Compound & Space group & System & Theory & Remark & Result & observed \\
\hline
LiInS2 & Pna21 & - & r2SCAN & - & net moment 0.00 μB per atom & - \\
Cu2Al2TeS3 & C2 & - & r2SCAN & - & shear modulus 35 GPa; Young's modulus 91 GPa & - \\
Ta$_{3}$S$_{4}$ & P6$_{3}$/m & - & r2SCAN & - & root-mean-square Fermi velocity 2.46 10⁵ m/s; plasma frequency along a 0.80 eV; plasma frequency along b 0.80 eV; plasma frequency along c 3.16 eV & - \\
Ag2CdGeSe4 & I-4 & temperature: 600, bands: hse06, carriers: electrons, doping: 19 & AMSET without the carriers' screening of phonons (r2SCAN's bands fitted to HSE06's, with spin-orbit coupling) & - & mobility of electrons at 600 K by AMSET 222 cm²/(V s); mobility of electrons at 600 K by AMSET along the second-best axis 216 cm²/(V s); share of polar phonons in the pure crystal's scattering of electrons at 600 K 93 %; rate at which polar phonons scatter electrons in the pure crystal at 600 K 53.7 per ps; mobility with 10¹⁹ electrons per cm³ at 600 K by AMSET 158 cm²/(V s); conductivity with 10¹⁹ electrons per cm³ at 600 K by AMSET 254 S/cm & - \\
SrNb$_{6}$O$_{16}$ & Amm2 & - & HSE06 & - & volume 12.8 Å³ per atom & - \\
AsI$_{7}$ & P$\bar{4}$2$_{1}$m & - & r2SCAN+rVV10 & - & energy of formation -0.02 eV per atom & - \\
Bi$_{4}$Ta$_{2}$O$_{11}$ & P$\bar{1}$ & - & r2SCANh & - & static permittivity 62.3 & - \\
MgZr$_{8}$ & Cmcm & (061) surface & r2SCAN & - & work function 3.70 eV & - \\
In11S16 & P-4m2 & - & r2SCAN & - & density 4.54 g/cm³; energy above competing phases 18 meV/atom; cohesive energy 3.47 eV/atom; states at Fermi level 0.14 per eV per atom & - \\
ErYAl$_{2}$O$_{6}$ & Pmc2$_{1}$ & - & HSE06 & 4f levels left out & theoretical least direct gap 7.58 eV & - \\
monoclinic Gd$_{2}$MoO$_{6}$ & - & - & HSE06 & - & theoretical least direct gap 3.46 eV; theoretical band gap with spin-orbit coupling 3.45 eV & band gap 3.28 eV (powder, absorption edge from reflection spectrum) \\
Li$_{2}$ZnSnS$_{4}$ & Pc & - & HSE06 & - & theoretical least direct gap 3.38 eV & band gap 2.87 eV (powder, diffuse reflectance) \\
TiCu$_{5}$ & P$\bar{6}$2m & (0001) surface & r2SCAN & - & surface energy 1.61 J/m² & - \\
monoclinic As$_{2}$Te$_{3}$ & - & (100) surface & r2SCAN+rVV10 & - & surface energy 0.21 J/m² & - \\
NaV$_{3}$O$_{8}$ & P2$_{1}$/m & - & r2SCAN+rVV10 & - & density 3.46 g/cm³; energy above competing phases -13 meV/atom; cohesive energy 5.76 eV/atom & - \\
NaBaCe2(CO3)4F & P63/mmc & - & r2SCAN+U & - & density 4.50 g/cm³; energy above competing phases -4 meV/atom & - \\